crystal  symmetry  case  method  remark  result  measured
cubic ZrTi  Pm$\bar{3}$m  lattice fixed to that of ZrRh  PET-OMat-S (machine-learned potential)  without LO-TO splitting  highest phonon wavenumber at q = 0 (without LO–TO splitting) 240 cm^-1  -
WS$_{2}$  -  2D sheet, in-plane ε$_{xx}$ = ε$_{yy}$ = +1%  PBEsol  doubtful  hole conductivity effective mass (directional harmonic mean) 0.396 mₑ  -
cubic Ce$_{3}$InO  Pm$\bar{3}$m  -  WC  -  D(E) averaged from about 0.2 eV below to about 0.2 eV above E$_{F}$ 2.441 states/eV per atom; DOS spin polarization near E$_{F}$ 21.70 %; highest spin magnetic moment among all atomic sites 0.387 μB  -
inverse spinel MgGa$_{2}$O$_{4}$  Imma  +2.25% [001] uniaxial strain  PBEsol  doubtful: the differences between the cells may be largely numerical noise or rounding  hole conductivity effective mass (directional harmonic mean) 1.492 mₑ  -
cubic BaTiO$_{3}$  -  under biaxial strain of -2.4% in the (001) plane, other dimensions fixed  LDA  -  theoretical bandgap 1.8 eV  unstrained BaTiO3 (Pm-3m): band gap = 3.41 eV (thermal gap from high-temperature equilibrium conductivity (above 600 C), conductivity minimum vs PO2)
cubic MnFeTi$_{4}$O$_{8}$  F$\bar{4}$3m  under biaxial strain of -1% in the (001) plane  PBE  -  magnetic moment per atom 0.4 μB/atom  -
VS2  P-3m1  -  PBE+D3(BJ)  -  bulk modulus 55 GPa  -
L12-ordered Cu$_{3}$Ag  -  under biaxial strain of -1% in the (001) plane  EAM (force field)  -  E$_{strain}$ 1.125 meV atom⁻¹; average of the two in-plane principal stresses (tension taken as positive) -1.398 GPa  -
monoclinic Mg$_{10}$SSe$_{8}$Te  Cm  -  PBEsol  -  conduction-band effective mass 0.19 mₑ  -
fluorite-type MgF$_{2}$  -  -3% [110] uniaxial strain  PBEsol  -  volume 10 Å³/atom  unstrained MgF2 (P42/mnm): volume = 10.73 Å³/atom (diffraction)
SrBiTe$_{2}$F  -  2D sheet  WC  -  conduction-band effective mass 0.13 mₑ  -
Sc3InGa2N6  P3m1  -3.6% biaxial strain in the (0001) plane, other dimensions held  PBEsol  -  static relative permittivity 34  -
orthorhombic Pb$_{4}$SSe$_{2}$Te  Pmm2  -  HSEsol  -  theoretical minimum direct band gap 0.536 eV  -
rhombohedral ScBi$_{2}$SbSe$_{6}$  R3m  -  LDA  -  volume 26 Å³/atom  -
tetragonal CoNi$_{3}$Ge$_{8}$  P4/mmm  -  LDA  -  formation energy per atom -0.2 eV/atom  -
tetragonal Al$_{2}$MnNi  P4/mmm  under biaxial strain of -4.5% in the (100) plane, other dimensions fixed  MACE-MPA-0 (machine-learned potential)  -  E$_{strain}$ 52.66 meV atom⁻¹; average of the two in-plane principal stresses (tension taken as positive) -16.60 GPa  -
monoclinic Cd$_{4}$SSe$_{2}$Te  Pm  under biaxial strain of +2% in the (001) plane  HSE06@PBE  -  theoretical bandgap 1.0 eV  -
zinc-blende GaAs  F$\bar{4}$3m  -  WC  -  volume 23 Å³/atom  volume = 22.59 Å³/atom (diffraction)
tetragonal NaCuO  I4/mmm  under biaxial strain of -1% in the (001) plane  PBEsol  -  E$_{strain}$ 1.385 meV atom⁻¹; average of the two in-plane principal stresses (tension taken as positive) -1.357 GPa  -
HfTa2Nb2N5  I4mm  -1.6% biaxial strain in the (001) plane  MACE-MPA-0 (machine-learned potential)  -  volume 11 Å³/atom  -
tetragonal Al$_{2}$PAs  P$\bar{4}$m2  [100], [001] shear strain component = +3%  PBE  -  lowest zone-center optical phonon frequency (negative if imaginary) 120.8 cm^-1; ε$_{∞}$ (isotropic average) 8.819; long-wavelength refractive index n$_{∞}$ averaged over polarisation directions 2.970  -
Pt3S2Se4  P3m1  +1.5% biaxial strain in the (0001) plane  rev-vdW-DF2  doubtful  D(E) averaged from about 0.2 eV below to about 0.2 eV above E$_{F}$ 0.185 states/eV per atom  -
tetragonal HfSnSi$_{2}$O$_{8}$  I$\bar{4}$m2  -  PBE  -  theoretical minimum direct band gap 2.663 eV  -
Al4NP2As  Amm2  at 8 GPa  GFN1-xTB (tight binding)  -  volume 17 Å³/atom  -